{"compound": "KCdCrBr6", "space_group": "#149", "system": "ε_biax = +1% in the (0001) plane, all other strains zero", "method": "DFT-LDA", "net magnetization [Bohr magnetons per atom]": 0.33}
{"compound": "IrCo3CuAl3", "space_group": "#99", "method": "MACE-MPA-0 (machine-learned potential)", "elastic modulus C44 [GPa]": 113.6, "Voigt-Reuss-Hill Poisson ratio ν_VRH": 0.334}
{"compound": "CuLi2IrH6", "space_group": "#164", "method": "DFT-LDA", "E_form [eV/atom]": -0.44}
{"compound": "ZrV2Te4", "space_group": "#8", "method": "DFT (r2SCAN)", "atomic volume [A^3/atom]": 26.2}
{"compound": "2H β-GaSe", "method": "HSE06+BSE", "median optical transition energy [eV]": 4.821}
{"compound": "L10 VRh", "method": "r2SCAN+SOC", "atomic volume [A^3/atom]": 13.4, "experimental value": "volume 13.58 Å³/atom (diffraction)"}
{"compound": "CuCl2", "system": "sheet", "method": "DFT (PBEsol)", "maximum local spin moment [μB]": 0.467}
{"compound": "Zr3W3Ir2", "space_group": "#25", "system": "using the Zr3Nb3Ir2 cell parameters", "method": "DFT-LDA", "average DOS within approximately ±0.2 eV of the Fermi level [states/eV per atom]": 0.753}
{"compound": "RbCdCl2Br", "space_group": "#123", "method": "DFT (r2SCAN)", "atomic volume [A^3/atom]": 30.0}
{"compound": "rhombohedral CsPbF3", "method": "SevenNet-0 (machine-learned potential)", "remark": "doubtful", "E_form [eV/atom]": -2.52}
{"compound": "Ni3ZnO7", "space_group": "R-3", "method": "DFT (r2SCAN)", "effective mass of electrons [m₀]": 1.50}
{"compound": "Zr2Se3Te", "space_group": "P-6m2", "method": "HSE06+D3(BJ)", "average DOS within approximately ±0.4 eV of the Fermi level [states/eV per atom]": 0.225}
{"compound": "V2Si5C7", "space_group": "R3m", "method": "DFT (PBEsol)", "net magnetization [Bohr magnetons per atom]": 0.02}
{"compound": "IrTi7", "space_group": "Fm-3m", "method": "PET-OMAD-S (machine-learned potential)", "elastic modulus C11 [GPa]": 69.08, "elastic modulus C12 [GPa]": 165.2, "elastic modulus C44 [GPa]": 28.69}
{"compound": "Pb6S2SeTe3", "space_group": "#12", "method": "LAK", "E_onset (α = 10 μm⁻¹) [eV]": 1.871, "R at 589 nm [%]": 52.41, "real part of the complex refractive index at 589 nm": 6.010, "k (589 nm)": 1.173, "real part of the complex refractive index at 193 nm": 0.782, "k (193 nm)": 1.149}
{"compound": "Pt7Cu", "space_group": "#225", "system": "at 2.5 GPa", "method": "DFT (PBEsol)", "average DOS within approximately ±0.2 eV of the Fermi level [states/eV per atom]": 1.160}